{"compound": "AgAuS", "space_group": "Fddd", "system": "-1.2% biaxial strain in the (001) plane", "method": "PET-OMat-S (machine-learned potential)", "volume [Å³ per atom]": 22}
{"compound": "Al5 Mg3", "space_group": "P2/m", "method": "r2SCAN", "volume [Å³ per atom]": 18}
{"compound": "Ir1 Pb1", "space_group": "R-3m", "measured": "Ir1 Pb1 (P63/mmc): volume = 19.21 Å³/atom (diffraction)", "method": "PET-OMAD-S (machine-learned potential)", "volume [Å³ per atom]": 19}
{"compound": "Fe1 Ni4 Pt1", "space_group": "P3m1", "system": "biaxially strained by +0.5% in the (0001) plane", "method": "EAM (force field)", "volume [Å³ per atom]": 12}
{"compound": "Nb1 O6 Sr2 Zr1", "space_group": "P4/mmm", "method": "revPBE", "volume [Å³ per atom]": 14}
{"compound": "ordered GaSb0.75P0.25", "space_group": "P-43m", "method": "MACE-MPA-0 (machine-learned potential)", "volume [Å³ per atom]": 27}
{"compound": "AuAlO2", "space_group": "P4/mmm", "method": "rVV10", "volume [Å³ per atom]": 13}
{"compound": "L11 NiCu", "space_group": "R-3m", "method": "PET-MAD-S 1.6 (machine-learned potential)", "volume [Å³ per atom]": 11}
{"compound": "Hf1 V1", "space_group": "P-6m2", "system": "under 5 GPa pressure", "method": "PBEsol", "volume [Å³ per atom]": 17}
{"compound": "S6 Sn2 Zr1", "space_group": "P-3m1", "method": "LDA", "volume [Å³ per atom]": 21}
{"compound": "rosiaite-type lead metaantimonate", "system": "under 1.5 GPa pressure", "measured": "PbSb2O6 (P-31m) at ambient pressure: volume = 14.49 Å³/atom (diffraction)", "method": "r2SCAN", "volume [Å³ per atom]": 14}
{"compound": "tetragonal zirconia", "system": "biaxially strained by -3% in the (110) plane", "measured": "unstrained ZrO2 (P42/nmc): volume = 11.16 Å³/atom (diffraction)", "method": "PBE", "volume [Å³ per atom]": 11}
{"compound": "Cd1 Cu2 O6 Sn3", "space_group": "P4mm", "system": "biaxially strained by -0.75% in the (001) plane", "method": "PBE+D3(BJ)", "volume [Å³ per atom]": 15}
{"compound": "Co2 Fe1", "space_group": "I4/mmm", "method": "r2SCAN", "volume [Å³ per atom]": 11}
{"compound": "Pb4 Se7 Sn3", "space_group": "R3m", "method": "MACE-MPA-0 (machine-learned potential)", "volume [Å³ per atom]": 29}
{"compound": "Al1 Cu1 S1 Se1", "space_group": "R3m", "method": "PET-MAD-S 1.6 (machine-learned potential)", "volume [Å³ per atom]": 20}
{"compound": "tin (Sn)", "space_group": "I4/mmm", "measured": "Sn (I41/amd): volume = 27.05 Å³/atom (diffraction)", "method": "PBE", "volume [Å³ per atom]": 39}
{"compound": "As10 Ca9 Eu1 Zn5", "space_group": "Cm", "method": "PBE+U", "volume [Å³ per atom]": 24}
{"compound": "Hg3 S1 Te2", "space_group": "P3m1", "system": "+0.75% [0001] uniaxial strain", "method": "Stillinger-Weber (force field)", "volume [Å³ per atom]": 31}
{"compound": "calcium magnesium metasilicate diopside", "system": "+0.75% [010] uniaxial strain", "measured": "unstrained CaMgSi2O6 (C2/c): volume = 10.98 Å³/atom (diffraction)", "method": "rigid-ion Morse (force field)", "volume [Å³ per atom]": 11}
{"compound": "ordered Mg0.5Zn0.5O", "space_group": "P4/mmm", "system": "+1% [100] uniaxial strain", "method": "PBE", "volume [Å³ per atom]": 10}
{"compound": "ordered CoSi0.5Ge0.5", "space_group": "P4/mmm", "system": "-2% [110] uniaxial strain", "method": "PBEsol", "volume [Å³ per atom]": 11}
{"compound": "ordered SnS0.5Se0.5", "space_group": "Pmn21", "method": "rev-vdW-DF2", "volume [Å³ per atom]": 26}
{"compound": "MgSc2Ga2", "space_group": "P4/mbm", "measured": "volume = 20.07 Å³/atom (293 K, diffraction)", "method": "r2SCAN", "volume [Å³ per atom]": 20}